{"compound": "B2 NiAl", "space_group": "Pm-3m", "experiment": "volume = 11.96 Å³/atom (diffraction)", "method": "GGA-PBEsol", "volume [Å³ per atom]": 11.7}
{"compound": "intermetallic MgTi2Sn", "space_group": "P4_2/mmc", "method": "r²SCAN", "volume [Å³ per atom]": 18.8}
{"compound": "strontium cobalt oxide (SrCoO2)", "space_group": "I-42d", "method": "r²SCAN", "volume [Å³ per atom]": 13.8}
{"compound": "double perovskite Ba2MnWO6", "method": "r2SCANh", "volume [Å³ per atom]": 13.7}